At the HSE06 level, trigonal Pb2SeTe (P-3m1) shows a computed bandgap energy of 1.3 eV. As measured, PbSe0.5Te0.5 (alloy, Fm-3m) has a band gap of 0.3 eV (300 K, optical gap).
According to HSE06, monoclinic YbFe2O4 (C2/m) (remark: 4f levels left out) has a computed bandgap energy of 2.8 eV. As measured, YbFe2O4 (R-3m) has an optical gap of 0.1 eV (approximate, linear extrapolation of absorption coefficient, ~50 nm film on YSZ (111), optical absorption edge extrapolation).